When L10 FePd (P4/mmm) (spins ferromagnetic) is calculated with DFT (PBE), the average DOS within approximately ±0.4 eV of the Fermi level is 0.721 states/eV per atom, the DOS spin polarization near EF is -59.09 % and the highest spin magnetic moment among all atomic sites is 2.941 Bohr magnetons. As measured, FePd (P4/mmm) has an ordered moment of 3.01 μB (for Fe, extrapolated from room temperature to 0 K, by neutron diffraction).